DFT results

Task: estimate the r2SCAN+rVV10 result for TiSiSe$_3$ [No. 12].
Answer: maximum local moment m$_{max}$ 0.74 μ_B, saturation magnetisation μ_0M_s 0.00 T and energy change from FM to the most stable non-FM ordering -29.8 meV per magnetic atom

Q: What does r2SCAN+U give for Cu$_5$Ca$_4$O$_{10}$ [No. 67]?
A: The maximum local moment m$_{max}$ is 0.65 μ_B and the saturation magnetisation μ_0M_s is 0.00 T.

Task: estimate the r2SCAN+U result for V$_2$TiCrRbO$_8$ [No. 8].
Answer: maximum local moment m$_{max}$ 2.33 μ_B, saturation magnetisation μ_0M_s 0.00 T and energy change from FM to the most stable non-FM ordering -13 meV per magnetic atom

Q: What does r2SCAN+U give for NpCdO$_4$ [No. 65]?
A: The maximum local moment m$_{max}$ is 0.96 μ_B, the saturation magnetisation μ_0M_s is 0.00 T and the energy change from FM to the most stable non-FM ordering is -6 meV per magnetic atom.

Task: estimate the r²SCAN result for GaFe$_3$AsTe$_3$ [No. 164] (remark: the magnetic order is undecided).
Answer: maximum local moment m$_{max}$ 2.91 μ_B, saturation magnetisation μ_0M_s 0.45 T, Fermi-level spin polarization magnitude 21 % and energy change from FM to the most stable non-FM ordering 0.0 meV per magnetic atom

Q: What does r²SCAN give for OsSm$_6$O$_{12}$ [No. 148] (remark: 4f moments left out; the magnetic order is undecided)?
A: The maximum local moment m$_{max}$ is 0.91 μ_B, the saturation magnetisation μ_0M_s is 0.08 T and the energy change from FM to the most stable non-FM ordering is 0.0 meV per magnetic atom.

Q: What does r²SCAN give for Cr$_2$MnO$_6$ [No. 136]?
A: The maximum local moment m$_{max}$ is 2.57 μ_B, the saturation magnetisation μ_0M_s is 0.97 T, the Fermi-level spin polarization magnitude is 100 % and the energy change from FM to the most stable non-FM ordering is 14 meV per magnetic atom.

Q: What does r²SCAN give for CoFeB$_2$ [No. 59]?
A: The maximum local moment m$_{max}$ is 2.12 μ_B, the saturation magnetisation μ_0M_s is 0.80 T, the Fermi-level spin polarization magnitude is 4 % and the energy change from FM to the most stable non-FM ordering is 8 meV per magnetic atom.

Q: What does r2SCAN+rVV10 give for Li2V2SeS3 [Pmc21]?
A: The maximum local moment m$_{max}$ is 1.27 μ_B and the saturation magnetisation μ_0M_s is 0.00 T.

Q: What does r²SCAN give for WRe2O6 [P42/mnm]?
A: The maximum local moment m$_{max}$ is 0.56 μ_B, the saturation magnetisation μ_0M_s is 0.00 T, the Fermi-level spin polarization magnitude is 0.00 % and the energy change from FM to the most stable non-FM ordering is -15 meV per magnetic atom.

Task: estimate the r²SCAN result for TiAcO$_3$ [No. 62] (remark: the magnetic order is undecided).
Answer: maximum local moment m$_{max}$ 0.60 μ_B, saturation magnetisation μ_0M_s 0.00 T, Fermi-level spin polarization magnitude 0.00 % and energy change from FM to the most stable non-FM ordering -1 meV per magnetic atom

Task: estimate the r²SCAN result for CaTcRuGe2 [I-4m2].
Answer: maximum local moment m$_{max}$ 0.90 μ_B, saturation magnetisation μ_0M_s 0.00 T, Fermi-level spin polarization magnitude 0.00 % and energy change from FM to the most stable non-FM ordering -5 meV per magnetic atom

Task: estimate the r²SCAN result for InFe [No. 123].
Answer: maximum local moment m$_{max}$ 2.83 μ_B, saturation magnetisation μ_0M_s 0.00 T, Fermi-level spin polarization magnitude 0.00 % and energy change from FM to the most stable non-FM ordering -81 meV per magnetic atom

Q: What does r²SCAN give for CaMn2Nb3O9 [P3c1]?
A: The maximum local moment m$_{max}$ is 4.10 μ_B, the saturation magnetisation μ_0M_s is 0.46 T, the Fermi-level spin polarization magnitude is 100 % and the energy change from FM to the most stable non-FM ordering is 44 meV per magnetic atom.

Q: What does r²SCAN give for TiCo4In11 [P2/m] (remark: the magnetic order is undecided)?
A: The maximum local moment m$_{max}$ is 0.92 μ_B, the saturation magnetisation μ_0M_s is 0.00 T, the Fermi-level spin polarization magnitude is 0.00 % and the energy change from FM to the most stable non-FM ordering is -2 meV per magnetic atom.

Task: estimate the r²SCAN result for Fe2Ga5Ge [P-1].
Answer: maximum local moment m$_{max}$ 2.31 μ_B, saturation magnetisation μ_0M_s 0.00 T and Fermi-level spin polarization magnitude 0.00 %

Q: What does r2SCAN+U give for TiMg$_2$O$_3$ [No. 164]?
A: The maximum local moment m$_{max}$ is 1.21 μ_B and the saturation magnetisation μ_0M_s is 0.00 T.

Q: What does r2SCAN+U give for HfNiO$_3$ [No. 161]?
A: The maximum local moment m$_{max}$ is 1.68 μ_B, the saturation magnetisation μ_0M_s is 0.00 T and the energy change from FM to the most stable non-FM ordering is -16 meV per magnetic atom.

Task: estimate the r2SCAN+U result for Cu$_3$BaO$_4$ [No. 65].
Answer: maximum local moment m$_{max}$ 0.62 μ_B and saturation magnetisation μ_0M_s 0.00 T

Task: estimate the r²SCAN result for Fe$_4$NaP$_{12}$ [No. 204].
Answer: maximum local moment m$_{max}$ 0.69 μ_B, saturation magnetisation μ_0M_s 0.13 T, Fermi-level spin polarization magnitude 84 % and energy change from FM to the most stable non-FM ordering 10 meV per magnetic atom

Task: estimate the r²SCAN result for Co$_4$Fe$_3$ [No. 139].
Answer: maximum local moment m$_{max}$ 3.06 μ_B, saturation magnetisation μ_0M_s 2.35 T, Fermi-level spin polarization magnitude 26 % and energy change from FM to the most stable non-FM ordering 93 meV per magnetic atom

Task: estimate the r2SCAN+U result for Mg$_2$CuO$_3$ [No. 71].
Answer: maximum local moment m$_{max}$ 0.68 μ_B, saturation magnetisation μ_0M_s 0.00 T and energy change from FM to the most stable non-FM ordering -113 meV per magnetic atom

Q: What does r2SCAN+rVV10 give for BiSr$_2$Cs [No. 166]?
A: The maximum local moment m$_{max}$ is 0.15 μ_B, the saturation magnetisation μ_0M_s is 0.05 T and the Fermi-level spin polarization magnitude is 41 %.

Q: What does r²SCAN give for CoNi2Ga2Ge [P212121]?
A: The maximum local moment m$_{max}$ is 0.81 μ_B, the saturation magnetisation μ_0M_s is 0.00 T, the Fermi-level spin polarization magnitude is 0.00 % and the energy change from FM to the most stable non-FM ordering is -19 meV per magnetic atom.

Task: estimate the r2SCAN+U result for Ca2CrNbO6 [P21/c].
Answer: maximum local moment m$_{max}$ 2.39 μ_B, saturation magnetisation μ_0M_s 0.00 T and energy change from FM to the most stable non-FM ordering -13 meV per magnetic atom

Task: estimate the r²SCAN result for Ca$_2$N [No. 60] (remark: the magnetic order is undecided).
Answer: maximum local moment m$_{max}$ 0.13 μ_B, saturation magnetisation μ_0M_s 0.16 T and Fermi-level spin polarization magnitude 55 %

Q: What does r2SCAN+U give for FeSbO$_4$ [No. 65]?
A: The maximum local moment m$_{max}$ is 4.03 μ_B, the saturation magnetisation μ_0M_s is 0.00 T and the energy change from FM to the most stable non-FM ordering is -30 meV per magnetic atom.

Task: estimate the HSE06 result for Cr$_2$Ni$_2$Ge$_2$O$_9$ [No. 165].
Answer: maximum local moment m$_{max}$ 2.42 μ_B, saturation magnetisation μ_0M_s 0.00 T and energy change from FM to the most stable non-FM ordering -48 meV per magnetic atom

Q: What does PBEsol give for CoZr$_2$As$_2$ [No. 194] (remark: the magnetic order is undecided)?
A: The maximum local moment m$_{max}$ is 0.47 μ_B, the saturation magnetisation μ_0M_s is 0.07 T, the Fermi-level spin polarization magnitude is 29 % and the energy change from FM to the most stable non-FM ordering is 1 meV per magnetic atom.

Task: estimate the r2SCAN+U result for MoSiO$_4$ [No. 9].
Answer: maximum local moment m$_{max}$ 1.13 μ_B, saturation magnetisation μ_0M_s 0.00 T and energy change from FM to the most stable non-FM ordering -4 meV per magnetic atom

Q: What does r2SCAN+U give for VCrO$_4$ [No. 9]?
A: The maximum local moment m$_{max}$ is 2.34 μ_B, the saturation magnetisation μ_0M_s is 0.58 T and the energy change from FM to the most stable non-FM ordering is 7 meV per magnetic atom.
As measured, VCrO4 (Cmcm) has an ordered moment of 2.1 μB (powder, for Cr, 4.2 K, low-resolution neutron diffraction).

Task: estimate the r²SCAN result for V$_4$S$_7$ [No. 11] (remark: the magnetic order is undecided).
Answer: maximum local moment m$_{max}$ 1.43 μ_B, saturation magnetisation μ_0M_s 0.26 T, Fermi-level spin polarization magnitude 100 % and energy change from FM to the most stable non-FM ordering 3 meV per magnetic atom